Simulation summary

1. AlOs [Pm-3m], (110)-oriented surface, 10.6 Å thick film: DFT-HSE06 theoretical band gap 0.0 eV [experiment: bulk AlOs (Pm-3m): band gap = 0 eV (a metal, no gap)]
2. Fe-langasite Fe3Sr3Si2SbO14, Ni_Fe center, 1 out of 6: PBEsol+DMFT (remark: not the ground state) largest lasting moment of a d shell in the paramagnet 4.695 μB, largest instantaneous moment of a d shell 4.723 μB
3. Rh4SiP [R-3m], As substituting for P, 1 in 4: MACE-MPA-0 (machine-learned potential) substitution energy 1.0 eV
4. AlGa3P2Sb2 [Pm], neutral Va_Sb center (next to 1 Al and 3 Ga), 32-atom supercell, referenced to the pure elements: DFT-r2SCAN formation energy 2.8 eV
5. CaZnGe [P63/mmc]: r2SCAN+SOC (remark: doubtful: it includes the strain energy of another functional's geometry) formation energy -0.6 eV per atom
6. Ag3RbTe2 [C2/m]: DFT-PBEsol volume 27 Å³ per atom [experiment: volume = 28.47 Å³/atom (diffraction)]
7. Mn5Si3 [P63/mcm], Fe substituting for Mn (15-fold site), 1 in 20: DFT-HSE06 substitution energy -0.6 eV
8. AlB2-type YSi2, Pd_Si center, 1 out of 16: DFT-PBEsol density of states within about 0.4 eV of the Fermi level 0.417 states/eV per atom
9. ZnCuHfMg [F-43m]: DFT-PBEsol bulk modulus 106 GPa
10. Au5Cu3Sn8 [P-3m1], Bi substituting for Sn (site 4 of 4), 1 in 24: PET-MAD-S 1.6 (machine-learned potential) substitution energy 0.2 eV
11. InZn4Ag [F-43m]: r2SCAN+SOC (remark: doubtful) density of states within about 0.4 eV of the Fermi level 0.338 states/eV per atom
12. HNiOF [R3m], Pd substituting for Ni, 1 in 7: DFT-r2SCAN (remark: doubtful: the run may have ended in a false, metastable or unconverged electronic or spin state) net spin moment of the cell 10 μB
13. Sc2Ag2Al [Cmmm], (110) surface, 4.2 Å film: vdW-DF3-opt1 (remark: doubtful: it includes the strain energy of another functional's geometry) surface energy 1.4 J/m²
14. LaSrAs2O8 [I-4], Sn_As center (site 1 of 2), 1 out of 4: SCAN density of states within about 0.4 eV of the Fermi level 0.842 states/eV per atom
15. Cr3Ta4 [Cmmm], vanadium incorporated on the tantalum sublattice (15-fold site), 1 out of 16: PET-OMAD-S (machine-learned potential) substitution energy 0.5 eV
16. Ca2AgGa3Al4 [P-4m2], neutral Ca interstitial, 30-atom cell: optB88-vdW density of states within about 0.4 eV of the Fermi level 0.306 states/eV per atom
17. NbRb3Se3Te [R3m], neutral Te_Se center, supercell of 32 atoms: DFT-HSE06 mean outward shift of the defect site's first shell of neighbours 0.074 Å, largest shift of a host atom 0.260 Å
18. ZnPbSeTe [P3m1], 2D form, 3 ML: r2SCAN+rVV10 theoretical band gap 0.7 eV
19. Sr2V2O7 [C2/m], Nb substituting for V, 1 in 6: DFT-HSE06 lattice constant a 7.573 Å, lattice constant b 9.807 Å, lattice constant c 5.082 Å, mean distance from the doped site to its 4 nearest neighbours 1.837 Å, change in volume per atom 1.793 %
20. Zn2ZrMg [P4/mmm], (110)-oriented surface, 10.9 Å thick film: DFT (LDA) density of states within about 0.2 eV of the Fermi level 0.709 states/eV per atom
21. ZnIr3Ru2 [P4/mmm], (110)-oriented surface, 7.6 Å thick film: DFT (LDA) density of states within about 0.2 eV of the Fermi level 1.177 states/eV per atom
22. Au3In2Sb [Cmcm], (010) surface, 11.1 Å film: DFT-PBEsol surface energy 0.7 J/m²
23. Ti5Mg [P-6m2], (11-20)-oriented surface, 4.4 Å thick film: HISS (remark: doubtful: it includes the strain energy of another functional's geometry) surface energy 1.9 J/m²
24. SnCoFeTi [F-43m], (110)-oriented surface, 4.2 Å thick film: PBEsol+DMFT largest lasting moment of a d shell in the paramagnet 1.104 μB, largest instantaneous moment of a d shell 2.052 μB, mass enhancement of the quasiparticles 1.988
25. BiGaPt2Zr2 [I-42d], (110)-oriented surface, 11.2 Å thick film: DFT-HSE06 ionization potential 4.0 eV
26. Pt22Al2Rh3 [Fmm2], intermediate defect pair: DFT-r2SCAN shortest distance between the two Al atoms 3.893 Å
27. FePt2Mn [Cmmm]: DFT-r2SCAN density 14.31 g/cm³, mean distance to the nearest neighbour 2.697 Å, mean distance from Mn to its 12 nearest neighbours 2.745 Å
28. InAlS2Se [Cmc21], sheet, 1 layer: DFT (LDA) ionization potential 6.7 eV
29. L12 Rh3Nb, (111)-oriented surface, 4.4 Å thick film: HSE12+SOC theoretical band gap 0.0 eV
30. Zr2HfS6 [P-31m], 2D form, 3 ML: PET-MAD-S 1.6+D3(BJ) (machine-learned potential) cleavage energy 0.4 J/m²
31. Cd5MgTe6 [Cm], (010)-oriented surface, 13.7 Å thick film: DFT-r2SCAN surface energy 0.3 J/m²
32. Ta2Si [Pnma], neutral Si_Ta center (9-fold site), supercell of 24 atoms: DFT-r2SCAN mean outward shift of the defect site's first shell of neighbours -0.012 Å, largest shift of a host atom 0.177 Å